Computed values

HSE06 gives orthorhombic Rb₂MnTe₂ (Ibam) a computed energy band gap of 3.05 eV.
As measured, TbPtGe2 (Immm) has a volume of 19.27 Å³/atom (diffraction). r²SCAN gives orthorhombic TbPtGe₂ (Immm) a mean atomic volume of 19.3 A^3/atom.
HSE06 predicts that rhombohedral TlSbO₃ (R-3) has a computed energy band gap of 3.27 eV.
a learned potential, on a structure that the potential relaxed and DFT didn't predicts that triclinic Li₄GeO₅ (P-1) has a MLIP-relaxed volume (no DFT relaxation) of 10.10 A^3/atom, a MLIP formation energy (MLIP-relaxed structure, no DFT relaxation) of -1.956 eV per atom and an energy relative to competing phases from a machine-learning potential, on a geometry optimized with the potential but not with DFT of 105 meV atom⁻¹.
HSE06 predicts that orthorhombic Ba₂TiPoO₆ (Pmmn) has a total magnetic moment per atom of 0.00 μB per atom.
r2SCAN+U gives orthorhombic BaMn₃O₄ (Pmn2₁) a mean atomic volume of 15.4 A^3/atom.
Experimentally, BiO2 (C2/c) has an optical gap of 2.0 eV (monoclinic, powder, UV-Vis diffuse reflectance). HSE06 predicts that monoclinic BiO₂ (C2/c) has a computed min. direct gap of 2.39 eV.
PET-MAD, harmonic (on a structure that the potential relaxed and DFT didn't) predicts that Na2Cu7S8 (R-3m) has a wavenumber of the lowest-lying q = 0 optical phonon computed with an ML potential (negative for an unstable mode) of 24 cm^-1, a highest zone-centre mode wavenumber from an ML force field neglecting LO/TO splitting of 483 cm^-1, a minimum phonon frequency over cell-doubling q-points with a machine-learned interatomic potential (negative values denote imaginary frequencies) of 12 cm^-1, a frequency of the most unstable phonon mode with a machine-learned interatomic potential (negative, or 0 if all modes are stable) of 0 cm^-1, a MLIP maximum phonon frequency of 483 cm^-1 and a MLIP-predicted mean phonon wavenumber of 186 cm^-1.